Within r2SCAN+rVV10, BaLaO [P4/nmm] (remark: the magnetic order is undecided) is found to have a maximum local magnetic moment of 0.14 μB, a magnetisation μ_0M of 0.00 T and an absolute DOS spin polarization at E_F of 0.00 %.
Ag₂ZnGeTe₄ [I4̄, tetragonal] (temperature: 600, bands: hse06, doping: 20) was studied in r2SCAN's bands fitted to HSE06's (with spin-orbit coupling), where its signed HSE06+SOC energy gap of the underlying bands (negative = overlap) equals 0.68 eV.
beta-NaFeO2-type MgSnN₂ was studied in HSE06, where its calculated electronic band gap equals 2.30 eV. As measured, MgSnN2 (alloy, Fm-3m) has a band gap of 2.3 eV.
Al4C2SeS [P3m1] was studied in G₀W₀@r2SCAN, where its calculated difference between the direct and fundamental G0W0 band gaps without excitonic effects equals 0.64 eV.
The (21-31) surface of Lu3AlO6 [R-3] was studied in r2SCAN, where its surface formation energy equals 1.45 J/m2.
Within derived from AMSET without the carriers' screening of phonons (r2SCAN's bands fitted to HSE06's, with spin-orbit coupling), and from the phonons' Boltzmann equation (r2SCAN+rVV10), La₂N₂S [C2/c, monoclinic] is found to have a peak p-type ZT at 600 K with the lattice thermal conductivity scaled from 300 K of 0.287.
the (022̄1) Sr₂Pd₃In surface [R3̄m, rhombohedral] was studied in r2SCAN, where its electron work function equals 2.94 eV.
Within r2SCAN, LaNi2In2 [P4/nmm] is found to have a magnetic moment per atom of 0.00 μ_B/atom.